Calculated properties

DFT (PBEsol) run on monoclinic In6S7 (P2_1/m), [010] axis strained uniaxially by -0.8% finished: volume per atom = 22 Å^3/atom; vs experimental value: unstrained In6S7 (P21/m): volume 22.86 Å³/atom (diffraction)
DFT (PBEsol) run on tetragonal MnGe4Te5 (I4) (remark: not the ground state) finished: volume per atom = 25 Å^3/atom
r2SCAN meta-GGA run on orthorhombic Cu3GeS4 (Pmn2_1) finished: volume per atom = 18 Å^3/atom; vs experimental value: Cu3GeS4 (C2/c): volume 28.57 Å³/atom (296 K, diffraction)
PET-OMat-S (machine-learned potential) run on cubic Zr4Ag3Pd5Sn4 (P-43m) finished: volume per atom = 19 Å^3/atom
DFT (PBEsol) run on monoclinic Sn6SSe2Te3 (C2/m) finished: volume per atom = 28 Å^3/atom
PET-OMat-S (machine-learned potential) run on RbTlZn2Bi2 (P-3m1) finished: volume per atom = 35 Å^3/atom
PET-OMAD-S (machine-learned potential) run on LiCdInTe2Se (Cm) finished: volume per atom = 31 Å^3/atom
PBEsol+D3 run on trigonal In4P2AsSb (P3m1) finished: volume per atom = 28 Å^3/atom
HSE06 hybrid DFT run on SrPbSn2O6 (I-42m) finished: volume per atom = 13 Å^3/atom
DFT (PBEsol) run on TiNb2In (P42/mmc) finished: volume per atom = 18 Å^3/atom
r2SCAN meta-GGA run on Ru4Cu (Immm), -2.4% biaxial strain in the (001) plane finished: volume per atom = 13 Å^3/atom
DFT (PBEsol) run on tetragonal Ti2Ag5 (I4/mmm), [100] axis strained uniaxially by +0.75% finished: volume per atom = 17 Å^3/atom
SevenNet-l3i5 (machine-learned potential) run on Co3RuNi4Si4 (Pm) (remark: doubtful: it relaxed to a cell whose proportions differ from the given one's by over 8%) finished: volume per atom = 11 Å^3/atom
SevenNet-0 (machine-learned potential) run on tetragonal BaCdSbF (P4/nmm) finished: volume per atom = 27 Å^3/atom; vs experimental value: volume 25.53 Å³/atom (200 K, diffraction)
r2SCAN meta-GGA run on HgGa2S2Se2 (P1) finished: volume per atom = 25 Å^3/atom
DFT (PBEsol) run on CoAu3Sn4 (P-3m1) finished: volume per atom = 21 Å^3/atom
r2SCAN meta-GGA run on tetragonal HgMg6Te7 (I-4m2) finished: volume per atom = 34 Å^3/atom
HSE06 hybrid DFT run on LuNb2Al4 (I4/mmm), +1% biaxial strain in the (001) plane finished: volume per atom = 18 Å^3/atom
rev-vdW-DF2 run on HfW2O8 (P-3m1), +1% biaxial strain in the (0001) plane finished: volume per atom = 16 Å^3/atom
BEEF-vdW run on SiTe2 (I4/mcm) finished: volume per atom = 27 Å^3/atom
MACE-MPA-0 (machine-learned potential) run on rock-salt YN (Fm-3m), +0.75% uniaxial strain along [001] finished: volume per atom = 15 Å^3/atom; vs experimental value: unstrained YN (Fm-3m): volume 14.50 Å³/atom (diffraction)
HSE06+D3 run on C3H9ClSi (P21/m), at 1.5 GPa finished: volume per atom = 10 Å^3/atom; vs experimental value: C3H9ClSi (P21/m) at ambient pressure: volume 11.72 Å³/atom (157 K, diffraction)
SevenNet-l3i5+D3(BJ) (machine-learned potential) run on cubic Ba2AlNbO6 (Fm-3m) finished: volume per atom = 13 Å^3/atom
PET-OMat-S (machine-learned potential) run on monoclinic Rb2Au2HfTe4 (C2/m) finished: volume per atom = 32 Å^3/atom
r2SCAN meta-GGA run on cubic Cu3SbS4 (P-43m), (110) biaxial strain, ε = -3% finished: volume per atom = 21 Å^3/atom; vs experimental value: unstrained Cu3SbS4 (I-42m): volume 19.55 Å³/atom (diffraction)
DFT (PBEsol) run on orthorhombic KNa4Cl5 (Immm) finished: volume per atom = 24 Å^3/atom
r2SCAN meta-GGA run on tetragonal Ca2LiZn3Al4 (P-4m2) finished: volume per atom = 20 Å^3/atom
r2SCAN meta-GGA run on orthorhombic CaIrGaSn (Cmc2_1) finished: volume per atom = 21 Å^3/atom
rVV10 run on ZrSnPtSe3Te3 (Cm), +0.8% biaxial strain in the (100) plane finished: volume per atom = 28 Å^3/atom
PET-OMAD-S (machine-learned potential) run on tetragonal Hf4PtGa (I422) finished: volume per atom = 19 Å^3/atom
r2SCAN meta-GGA run on Ni3In2Se2 (R-3m), +2% biaxial strain in the (0001) plane finished: volume per atom = 18 Å^3/atom
DFT (PBEsol) run on rhombohedral InB2Al4N7 (R3m) finished: volume per atom = 10 Å^3/atom